At the GGA-PBEsol level, HfTiO4 in R-3m (at 5 GPa) shows a cell volume per atom of 9.7 A^3/atom. At the GGA-PBEsol level, cubic MgO2 (+1% biaxial strain parallel to (110)) shows a cell volume per atom of 9.6 A^3/atom. At the GGA-PBE level, Hg3ZnCdSeTe4 in Cm (+1.6% biaxial strain parallel to (010)) shows a cell volume per atom of 34.5 A^3/atom. At the GGA-PBEsol level, Cr2OSe in R-3m (remark: not the ground state) shows a cell volume per atom of 13.5 A^3/atom. At the PET-OMAD-S (machine-learned potential) level, TiO2 in Fd-3m shows a cell volume per atom of 24.1 A^3/atom. When TiO2 (P42/mnm) is measured, the volume is 10.39 Å³/atom (300 K, diffraction). At the PET-OMat-S+D3(BJ) (machine-learned potential) level, ordered GaP0.5As0.5 in P3m1 shows a cell volume per atom of 21.5 A^3/atom. According to GGA-PBEsol, Pt5Pd3Si8 in Pm (P = 4.5 GPa) has a cell volume per atom of 14.4 A^3/atom. At the vdW-DF level, ordered PbS0.25Se0.75 in P4/mmm shows a cell volume per atom of 31.7 A^3/atom. At the PET-OMAD-S (machine-learned potential) level, PbBi in P-6m2 shows a cell volume per atom of 30.1 A^3/atom. According to LDA, GeSn2N4 in I-42d has a cell volume per atom of 12.7 A^3/atom. According to GGA-PBEsol, HfZrTiN3 in P3m1 (+2.4% biaxial strain parallel to (0001)) has a cell volume per atom of 11.1 A^3/atom. At the GGA-PBEsol level, Li2TaNbO6 in R3 (+0.75% biaxial strain parallel to (11-20)) shows a cell volume per atom of 10.6 A^3/atom. At the GGA-PBE level, Hf2TiRuN4 in Pmmm shows a cell volume per atom of 10.8 A^3/atom. According to GGA-PBE, rock-salt ZrN in Fm-3m has a cell volume per atom of 12.2 A^3/atom. In experiments on ZrN (Fm-3m), the volume is 11.99 Å³/atom (diffraction). At the r²SCAN level, NbO2 in I41/amd (-0.5% biaxial strain parallel to (110)) shows a cell volume per atom of 11.7 A^3/atom. Measurements on unstrained NbO2 (I41/a) find a volume of 11.68 Å³/atom (diffraction). According to GGA-PBEsol, ScCu2GaO4 in C2/m has a cell volume per atom of 11.8 A^3/atom. According to PBE+D2, ordered Ge0.5Si0.5C in P-6m2 has a cell volume per atom of 14.2 A^3/atom. At the PW91 level, ordered Cd0.5Hg0.5Te in P3m1 shows a cell volume per atom of 35.6 A^3/atom. According to LDA, ordered W0.75Mo0.25 in P2/m has a cell volume per atom of 15.4 A^3/atom. According to GGA-PBE, Ta2O5 in Pmmn (-2% biaxial strain parallel to (100)) has a cell volume per atom of 13.8 A^3/atom. Experimentally, unstrained Ta2O5 (Pmmm) has a volume of 12.73 Å³/atom (diffraction). According to GFN1-xTB (tight binding), WMoS2Se2 in Cm (+2.4% uniaxial strain along [001]) has a cell volume per atom of 18.4 A^3/atom. At the GGA-PBE level, ZrSiO4 in F-43m shows a cell volume per atom of 23.8 A^3/atom. In the lab, ZrSiO4 (I41/amd) shows a volume of 10.95 Å³/atom (diffraction). At the GGA-PBE level, CoIr3Ni2Si3 in P3m1 shows a cell volume per atom of 14.5 A^3/atom. At the PET-OMat-S+D3(BJ) (machine-learned potential) level, PbZnTe2 in P3m1 shows a cell volume per atom of 35.6 A^3/atom.